How well do first-principles methods describe C12H8F2N2 (P21/c)?

Volume
- calculated, r2SCAN+rVV10: 9.57 Å³/atom
- measured: 10.29 Å³/atom (100 K, diffraction)